Calculated properties

revTPSS predicts that C40 vanadium disilicide (space group P6422, No. 181) has a magnetization M of 0.00 Bohr magnetons per atom.

r2SCAN predicts that Ga4CaBaO8 (space group Imm2, No. 44) has a formation energy of -2.45 eV per atom.

r2SCAN predicts that Ru5TaHf4(110) (space group P4/mmm, No. 123) has an E_surf of 2.36 J m⁻².

HSE06+D3 gives SrGeSe2 (space group P21/c, No. 14) a magnetization M of 0.00 Bohr magnetons per atom.

TASK predicts that MgScAlO4 (space group P21/m) has a computed difference between the minimum direct gap and the fundamental gap with the TASK functional of 0.02 eV.

HSE06 gives SrZn2N2 (space group P-3m1) a formation energy of -0.29 eV per atom.

r2SCAN gives MnHf3N (space group Cmcm, No. 63) a crystallographic density D_x of 12.25 g cm⁻³, an energy relative to the most stable decomposition products of 35 meV/atom, a cohesive energy (E_coh) of 6.32 eV per atom and a N(E_F) of 0.66 per eV per atom.

a Pourbaix diagram (r2SCAN, with tabulated energies of ions and oxides) gives Ti2CN (space group R-3m, No. 166) (pH: 1) a Pourbaix decomposition energy at pH 1 and 0.3 V of 1.71 eV per atom, a fraction of non-O, non-H atoms dissolved or released as gas at pH 1 and 0.3 V of 100 % and a volume ratio of oxygen-containing solid products to the parent phase at pH 1 and 0.3 V of 0.0.

r2SCAN+U predicts that VIrO5 (space group Pnma, No. 62) has a magnetization M of 0.00 Bohr magnetons per atom.

r2SCAN predicts that the (041) surface of Sc2Ni3Ge5 (space group Cmc21) (no spin) has an E_surf of 1.08 J m⁻².

r2SCAN+rVV10, without spin-orbit coupling, at 300 K gives LiAlGeSe4 (space group I-4) a m*_DOS,e of 0.53 m₀ and a hole density-of-states effective mass of 8.98 m₀.

r2SCAN predicts that BaPd5As2 (space group I4/mmm) has a formation energy of -0.33 eV per atom.

r2SCAN+rVV10 gives Bi4TlNa(111) (space group Cmcm, No. 63) a work function of 3.68 eV.

HSE06 gives HfMo7S16 (space group Cm) a computed bandgap energy of 0.08 eV.

the study of doping limits (r2SCAN, against HSE06's band edges) predicts that ZnMg2P2 (space group P3m1, No. 156) has an n-type doping limit (E_CBM − E_F) of 0.35 eV, a p-type Fermi level limit above E_v of -0.04 eV and a minimum of the electron and hole doping limits of -0.04 eV.

r2SCAN+rVV10 predicts that KCsS (space group P4/nmm, No. 129) has a computed bandgap energy of 2.91 eV.